Within PBEsol, hexagonal lead selenide (P6_3/mmc) is found to have a calculated band gap of 1.04 eV. Experiment gives PbSe (halite, Fm-3m) a band gap of 0.27 eV.

wurtzite boron nitride was studied in rSCAN (remark: doubtful: it includes the strain energy of another functional's geometry), where its energy difference ΔE with respect to the P63/mmc phase equals 86.59 meV atom⁻¹.

orthorhombic Hf2ZrNbO8 (Pmm2) (under uniaxial strain of +1.2% in the [001] direction) was studied in MACE-MPA-0 (machine-learned potential), where its strain energy Es equals 1.404 meV atom⁻¹ and its uniaxial stress σ (positive in tension) equals 3.246 GPa.

Within r2SCAN, tetragonal lead titanate (P4mm) (under uniaxial strain of -1.6% in the [110] direction) (remark: doubtful) is found to have a me* of 0.98 m₀.

monoclinic InNbO2S2 (P2_1) (-1.6% (001) biaxial strain) was studied in PBEsol, where its length of lattice vector a equals 5.656 Å, its cell parameter along the b axis equals 5.594 Å, its lattice constant c equals 5.856 Å, its ρ equals 5.466 g/cc, its average nearest-neighbor distance ⟨dNN⟩ equals 2.162 Å and its shortest center-to-vertex distance in the S coordination polyhedron equals 2.559 Å.

monoclinic Hf3TeSSe4 (Cm) was studied in PBEsol, where its ρ equals 7.376 g/cc, its average nearest-neighbor distance ⟨dNN⟩ equals 2.621 Å, its length of lattice vector a equals 6.438 Å, its cell parameter along the b axis equals 11.16 Å, its lattice constant c equals 6.339 Å and its angle between the a and c axes of the conventional cell equals 91.19 deg.

Within LDA, monoclinic Mo2F5 (C2/c) (lattice fixed to that of Cr2F5) is found to have an average nearest-neighbor distance ⟨dNN⟩ of 1.999 Å and an average first-shell bond length around the Mo site of 2.034 Å.

cubic Al4As3P (P-43m) was studied in LDA (remark: without LO-TO splitting), where its highest Γ-point phonon frequency equals 403 cm^-1.

Within PBEsol, rhombohedral HgZnTe2 (R-3m) (lattice fixed to that of PbZnTe2) is found to have an electronic DOS in a window of about ±0.2 eV centered on the Fermi energy of 0.665 states/eV per atom and an average electron speed at the Fermi level of 5.638 10⁵ m/s.

tetragonal YAl4N5 (I4/m) was studied in PET-OMAD-S (machine-learned potential), where its modulus of rigidity (Hill average) equals 144.6 GPa, its modulus of elasticity (Hill average) equals 359.9 GPa, its elastic tensor component C11 equals 471.4 GPa, its elastic tensor component C12 equals 145.6 GPa, its elastic tensor component C13 equals 136.7 GPa and its elastic tensor component C33 equals 352.9 GPa.

monoclinic Ta2TiVC4 (C2/m) (under uniaxial strain of +2.4% in the [010] direction) was studied in r2SCAN, where its electronic DOS in a window of about ±0.2 eV centered on the Fermi energy equals 0.406 states/eV per atom.

monoclinic GaAl2B2N5 (Cm) (under uniaxial strain of -1% in the [001] direction) was studied in PBEsol, where its d_max from N to its first coordination shell equals 1.907 Å and its average transverse strain equals 0.310 %.

Within rev-vdW-DF2, Ga4TeSe2S (Cm) (+2.4% biaxial strain in the (001) plane) is found to have a length of lattice vector a of 11.17 Å, a cell parameter along the b axis of 6.500 Å, a lattice constant c of 7.781 Å, a ρ of 4.966 g/cc, an average nearest-neighbor distance ⟨dNN⟩ of 2.579 Å and a shortest center-to-vertex distance in the Se coordination polyhedron of 2.480 Å.

MgRuP2 (R3m) was studied in vdW-DF, where its cell volume per atom equals 22.0 Å³ per atom.

tetragonal MnNiO2 (I4_1/amd) was studied in PBE, where its calculated band gap equals 0.00 eV.

Fe4Ni (Fmmm) was studied in PBEsol, where its net magnetic moment μ equals 1.90 μ_B/atom. In experiments on Fe0.8Ni0.2 (alloy), the saturation moment per atom is 2.22 μB.

InGaS2 (I222) was studied in PBE (remark: doubtful: the gap is so narrow that the bands may be inverted), where its me* equals 0.38 m₀.

Within LDA, Ni2SeS (P-6m2) (+5.4% shear strain between [1-100] and [0001]) is found to have an average electron speed at the Fermi level of 3.901 10⁵ m/s, a strain energy Es of 0.461 meV atom⁻¹ and a τ of 0.240 GPa.

tetragonal CdZnS2 (P-4m2) was studied in r2SCAN (remark: without LO-TO splitting), where its highest Γ-point phonon frequency equals 308 cm^-1.

W2MoS9 (P-3m1) was studied in AM05, where its cell volume per atom equals 25.1 Å³ per atom.

Within PBEsol, orthorhombic Pt2Ge (Pnma) is found to have an electronic DOS in a window of about ±0.4 eV centered on the Fermi energy of 0.240 states/eV per atom.

Within HSE06, ilmenite-type ZnSnO3 (R-3) is found to have a calculated smallest valence-to-conduction band gap at the same k-point of 3.296 eV. Measurements on it find an optical gap of 3.7 eV (at an unstated temperature, by optical absorption).

tetragonal Fe2MnAlO6 (P4/mmm) (P = 8 GPa) was studied in PBE, where its length of lattice vector a equals 3.622 Å, its lattice constant c equals 7.304 Å, its ρ equals 5.017 g/cc, its average nearest-neighbor distance ⟨dNN⟩ equals 1.928 Å and its average Fe-site bond length (12 nearest neighbors) equals 2.578 Å.

Within vdW-DF-cx, rutile platinum dioxide (P4_2/mnm) is found to have a cell volume per atom of 11.0 Å³ per atom.

Within revPBE, monoclinic InAl5P6 (Cm) (under uniaxial strain of -3% in the [010] direction) is found to have a calculated smallest valence-to-conduction band gap at the same k-point of 1.954 eV.

Within PBEsol, rutile GeO2 (P42/mnm) is found to have a calculated band gap of 1.56 eV. Experimentally, it has a band gap of 4.68 eV (rutile, 10 K, optical absorption).

monoclinic Bi2Sb2S3Te3 (Cm) was studied in r2SCAN+D4 (remark: doubtful: it includes the strain energy of another functional's geometry), where its ΔHf equals -0.26 eV atom⁻¹.

Within MACE-MPA-0 (machine-learned potential), monoclinic TiPdNi2Ge4 (Pm) is found to have a bulk modulus of 113 GPa.

trigonal Co7Ge2Si2 (P3m1) was studied in LDA, where its net magnetic moment μ equals 0.10 μ_B/atom.

Within PET-OMat-S (machine-learned potential), monoclinic Ni3Ag3Sn2 (Pm) (remark: without LO-TO splitting) is found to have a highest Γ-point phonon frequency of 226 cm^-1.

Within PBEsol, tetragonal K3TaNb2O9 (P4/mmm) (strained +3.38% in shear between [001] and [110]) is found to have an average nearest-neighbor distance ⟨dNN⟩ of 2.148 Å, a shortest center-to-vertex distance in the Nb coordination polyhedron of 1.987 Å and a d_max from Nb to its first coordination shell of 2.001 Å.

cubic Sr2PbGeO6 (Fm-3m) was studied in LDA, where its ΔHf equals -2.32 eV atom⁻¹.